Calculated properties

We ran r2SCAN+rVV10 with HSE06 band edges on Co_{Pb} in massicot (PbO) (at the allowed chemical potentials that minimize its formation energy) (remark: further charges may be stable) and found that its E_f(q = +3, EF = E_VBM) is -0.60 eV.
When electrons in the conduction band of Ge2Sb2Se5 in P-3m1, no. 164 is calculated with r2SCAN + spin-orbit coupling (remark: The undoped crystal's own electrons and holes change the coefficient by 10 μV/K or more up to 10¹⁹ per cm³ at 600 K and up to 10¹⁹ at 900 K, and the second set's often at heavier doping and lower temperature too. Those values, of which some even have their sign reversed, hang on the gap, and on giving electrons and holes the same relaxation time. r2SCAN usually makes a gap too narrow. HSE06 gives these bands a gap of 0.38 eV), the 300 K Seebeck coefficient when doped to 1e+21 carriers per cubic centimeter is -43 μV K⁻¹.
When intermetallic Co2WGa in P4/mmm, no. 123 is calculated with r2SCAN (remark: The state that began with all its spins parallel has lost its moments, and lies 71 meV per spin above this order in r2SCAN, which is far less than parallel spins do in the model. So its spins don't follow the model, and none of these values can be relied on), the fastest spin-wave speed is 110 km/s.
We ran r2SCAN+rVV10 on the barium gallium selenide BaGa2Se4 in I422, no. 97 and found that its per-axis rms displacement of Ba atoms from equilibrium at 298 K is 0.118 angstrom, its per-axis rms displacement of Ga atoms from equilibrium at 298 K is 0.110 angstrom and its per-axis rms displacement of Se atoms from equilibrium at 298 K is 0.114 angstrom.
When Nd2AlO3N in I4mm, no. 107 is calculated with r2SCAN, the powder d_eff is 7.51 pm/V, the largest nonlinear optical coefficient d with fundamental and second harmonic polarised in the same direction is 8.34 pm/V and the Miller's rule coefficient Δ is 0.082 pm/V.
We ran r2SCAN on RhIr2Pt in R3m and found that its EFG Vzz (Rh) is -0.46 ×10²¹ V/m², its EFG Vzz (Pt) is 2.76 ×10²¹ V/m² and its EFG asymmetry parameter η at the Pt site is 0.00.
When intermetallic CrPt6Cu5 in Immm, no. 71 is calculated with r2SCAN, the EFG asymmetry parameter η at the Cr site is 0.52, the abs(CQ) for Cr is 0.748 MHz and the position of the highest-frequency peak in the chromium NQR spectrum is 0.391 MHz.
When a MnSi/ZnO(000-1) Schottky contact is calculated with r2SCAN, the γ_int is 0.30 J/m^2.
When C4H2Cl2N2S in P21/c, no. 14 is calculated with r2SCAN+rVV10 shifted to the HSE06 gap, the Abbe value is 8.9.
We ran r2SCAN + spin-orbit coupling on the calcium manganese arsenide CaMnAs2 in Fmm2, no. 42 and found that its orbital magnetic moment of manganese with spins along the b axis is 0.018 μ_B and its orbital moment per Mn atom (M ∥ c) is 0.016 μ_B.
When intermetallic Pt9AuGa2 in P4/mmm, no. 123 is calculated with r2SCAN, the EFG Vzz (Au) is 2.03 ×10²¹ V/m², the EFG asymmetry parameter η at the Au site is 0.00, the abs(CQ) for Au is 26.9 MHz and the position of the highest-frequency peak in the gold NQR spectrum is 13.4 MHz.
We ran r2SCAN on melilite-type Ho2Be2SiO7 (remark: signs depend on the cell's orientation) and found that its lattice contribution to the linear electro-optic coefficient r41 is -0.10 pm/V and its lattice contribution to the linear electro-optic coefficient r63 is 0.01 pm/V.
When the cerium palladium germanide CePd2Ge2 in I4/mmm, no. 139 is calculated with r2SCAN, the vibrational contribution to the entropy at 50 K is 30.0 J/(mol K), the vibrational contribution to the entropy at 100 K is 81.5 J/(mol K), the vibrational contribution to the entropy at 200 K is 155.0 J/(mol K), the vibrational contribution to the entropy at 298 K is 202.0 J/(mol K), the vibrational contribution to the entropy at 600 K is 287.5 J/(mol K) and the vibrational contribution to the entropy at 1000 K is 351.0 J/(mol K).
When the 193Ir Mössbauer spectrum of ScRuIrIn in Pmmm is calculated with r2SCAN, the Ir quadrupole splitting is -2.44 mm/s, the EFG Vzz (Ir) is -13.9 ×10²¹ V/m² and the EFG asymmetry parameter η at the Ir site is 0.94.
When intermetallic Ta2CuAu in Pmm2, no. 25 is calculated with r2SCAN, the abs(CQ) for Au is 124 MHz and the position of the highest-frequency peak in the gold NQR spectrum is 62.9 MHz.
We ran r2SCAN on intermetallic Fe2Co3Ir2 in C2/m, no. 12 and found that its EFG asymmetry parameter η at the Fe site is 0.08, its EFG Vzz (Ir) is 4.01 ×10²¹ V/m², its EFG asymmetry parameter η at the Ir site is 0.81, its abs(CQ) for Ir is 79.1 MHz and its position of the highest-frequency peak in the iridium NQR spectrum is 43.7 MHz.
We ran HSE06 on Mg_{Al}–V_{Al} in rhombohedral perovskite LaAlO3 (remark: the host may rearrange around Mg_Al–v_Al(+2); a level of Mg_Al–v_Al may be missing) and found that its metastable (+/2+) level relative to the valence band maximum is 0.61 eV and its metastable (+/2+) level's depth below the conduction band minimum is 4.86 eV.
We ran r2SCAN on the Mössbauer hyperfine parameters of 197Au in intermetallic Eu2Au6Al3 in R-3c, no. 167 and found that its Au quadrupole splitting is 2.25 mm/s, its EFG Vzz (Au) is 19.8 ×10²¹ V/m² and its EFG asymmetry parameter η at the Au site is 0.66.
In the lab, YPtSb (F-43m) shows a band gap of 0.16 eV (high-temperature resistivity). We ran GW (G0W0@r2SCAN) on the yttrium platinum antimonide YPtSb in F-43m, no. 216 and found that its calculated VBM–CBM gap is 0.55 eV.
We ran r2SCAN on KAgP2O6 in P21/c (at 300 K) and found that its anharmonic phonon linewidth as a percentage of phonon frequency (weighted by heat capacity) is 5.6.
We ran r2SCAN on the yttrium gold telluride Y4AuTe in Pnma, no. 62 and found that its EFG Vzz (Au) is -19.1 ×10²¹ V/m², its EFG asymmetry parameter η at the Au site is 0.76, its abs(CQ) for Au is 252 MHz and its position of the highest-frequency peak in the gold NQR spectrum is 138 MHz.
When BaLaCuTeS2 in Cmcm, no. 63 is calculated with r2SCAN + spin-orbit coupling (remark: The undoped crystal's own electrons and holes change the coefficient by 10 μV/K or more up to 10¹⁸ per cm³ at 900 K, and the second set's often at heavier doping and lower temperature too. Those values hang on the gap, and on giving electrons and holes the same relaxation time. r2SCAN usually makes a gap too narrow. HSE06 gives these bands a gap of 1.60 eV), the intrinsic a-axis thermopower at 900 K is 24 μV K⁻¹.
We ran r2SCAN on intermetallic Sc2NiIrAl4 in Amm2, no. 38 and found that its EFG Vzz (Ir) is 4.25 ×10²¹ V/m² and its EFG asymmetry parameter η at the Ir site is 0.39.
In experiments on Ba2Ag2CoO2Se2 (I4/mmm), the band gap is 1.49 eV (optical). We ran HSE06 on Ba2Ag2CoO2Se2 in I4/mmm, no. 139 and found that its calculated VBM–CBM gap is 1.89 eV.